double perovskite Cs2AgSbCl6 (Fm-3m): calculated and measured properties

Lattice constant a. Calculations give 10.84 Å with DFT-PBE. Experiment gives 10.713 Å (powder X-ray diffraction), 10.664 Å (213 K, diffraction) and 10.701 Å (powder X-ray diffraction).

Highest zone-center phonon (calculated without LO-TO splitting). Calculations give 252.1 cm⁻¹ with DFT-PBE. In the lab it is 288 cm⁻¹ (powder, Raman).

Volume. Calculations give 31.42 Å³/atom with revPBE+D3(BJ), 32.05 Å³/atom with SevenNet-0 (machine-learned potential), 31.88 Å³/atom with DFT-PBE, 31.34 Å³/atom with PBE+D3, 31.41 Å³/atom with hybrid DFT (HSE06), 31.42 Å³/atom with LAK, 29.55 Å³/atom with PET-OMAD-S (machine-learned potential) and 31.85 Å³/atom with PET-OMat-S (machine-learned potential). In the lab it is 30.32 Å³/atom (213 K, diffraction).